According to PBEsol, ZnAl2O4 spinel (Fd-3m) has an electron band mass of 0.33 m_0.

At the PBE level, tetragonal ordered Ba0.5Ca0.5TiO3 (P4/mmm) shows an electron band mass of 0.59 m_0.

According to SevenNet-0 (machine-learned potential), tetragonal ordered PbHf0.5Zr0.5O3 (P4/mmm) has a minimum optical phonon frequency ω_min at the Γ point (imaginary modes negative) of -128.0 cm^-1.

According to optB88-vdW, simple cubic antimony has a DOS near EF (about ±0.4 eV) of 0.545 states/eV per atom.

According to PET-OMat-S+D3(BJ) (machine-learned potential), Bi2O2Se (I4/mmm) (-2.4% uniaxial strain along [001], other dimensions held) has a minimum optical phonon frequency ω_min at the Γ point (imaginary modes negative) of 71.37 cm^-1.

According to PBE, cubic lead selenide (Fm-3m) (on the lattice of PbS) has a longitudinal sound speed in the polycrystalline material of 3.642 km/s, a transverse acoustic velocity vT in polycrystalline form of 1.945 km/s and a θD^el of 215.3 K. Experimentally, unstrained PbSe (Fm-3m) has a longitudinal speed of sound of 3200 m/s (300 K, ultrasonic pulse-echo), a transverse speed of sound of 1750 m/s (300 K, ultrasonic pulse-echo) and a Debye temperature of 138 K (200 K, calorimetric).

According to PBE, CdZn2Se3 (P63mc) has an average volume per atom of 25.5 A^3/atom.

At the PBE level, orthorhombic hafnium silicate (Cmmm) (-1.2% biaxial strain in the (001) plane) shows a minimum optical phonon frequency ω_min at the Γ point (imaginary modes negative) of 134.5 cm^-1.

According to PBE, monoclinic Mg2YVO6 (Cc) has a cell length a of 11.20 angstrom, a unit-cell parameter b of 8.244 angstrom, a c of 5.914 angstrom, a D_calc of 3.715 g/cm3, a mean nearest-neighbor separation of 1.913 angstrom and an angle between the a and c axes of the conventional cell of 111.3 deg.

At the PBEsol level, orthorhombic Pd2InP (Pmn21) shows an average volume per atom of 16.4 A^3/atom.

According to PBE, trigonal NbZrC (P3m1) has an average volume per atom of 15.5 A^3/atom.

At the WC level, orthorhombic Hf2W (Cmmm) shows a DOS near EF (about ±0.2 eV) of 1.326 states/eV per atom.

According to LDA, monoclinic AlB3N4 (Pm) (+1.8% shear strain between [100] and [010]) has a computed lowest direct band-gap energy E_dir of 3.491 eV.

At the PBE level, pyrite-type palladium diselenide shows a DOS near EF (about ±0.4 eV) of 0.581 states/eV per atom.

According to MACE-MPA-0 (machine-learned potential), rhombohedral Nb3Mo3Co7 (R3m) (+2% uniaxial strain along [0001]) has an energy difference ΔE with respect to the unstrained lattice of 4.232 meV atom⁻¹ and a uniaxial stress (tension positive) of 5.115 GPa.

According to PET-OMat-S (machine-learned potential), monoclinic ordered Ge0.25Si0.75O2 (C2) has an average volume per atom of 15.3 A^3/atom.

At the HSE06@PBE level, tetragonal Mg4NSbCl2 (I-4m2) shows a computed lowest direct band-gap energy E_dir of 1.485 eV.

At the CHGNet 0.3.0 (machine-learned potential) level, monoclinic CoRu3Si4 (Pm) (-0.75% uniaxial strain along [100]) shows an energy difference ΔE with respect to the unstrained lattice of 0.207 meV atom⁻¹ and a uniaxial stress (tension positive) of -0.654 GPa.

At the GW (G₀W₀@PBE) level, vacancy-ordered double perovskite cesium hexachlorostannate (-3% biaxial strain in the (001) plane) shows a computed lowest direct band-gap energy E_dir of 4.892 eV. As measured, unstrained Cs2SnCl6 (cubic vacancy-ordered perovskite, Fm-3m) has an optical gap of 4.4 eV (powder, optical absorption).

According to r2SCAN, rhombohedral Ru2CoNi2Si10 (R3m) (at 4 GPa) has a cell length a of 3.788 angstrom, a c of 48.15 angstrom, a D_calc of 5.489 g/cm3, a mean nearest-neighbor separation of 2.307 angstrom, a shortest center-to-vertex distance in the Co coordination polyhedron of 2.241 angstrom and a maximum distance from Co to its first-shell neighbors of 2.327 angstrom.

At the MACE-MPA-0 (machine-learned potential) level, cubic NiPbC (F-43m) shows an average volume per atom of 15.8 A^3/atom.

According to revPBE+D3(BJ), cubic TlPbBr3 (Pm-3m) (remark: without LO-TO splitting) has a highest phonon wavenumber at q = 0 (without LO–TO splitting) of 114 cm^-1.

At the PBE level, tetragonal TbRhSi3 (I4mm) (+1.5% biaxial strain in the (001) plane) shows a computed E_gap of 0.00 eV.

According to PET-OMAD-S (machine-learned potential), trigonal Na2LiF3 (P-3m1) (-1% biaxial strain in the (0001) plane) has an average volume per atom of 10.8 A^3/atom.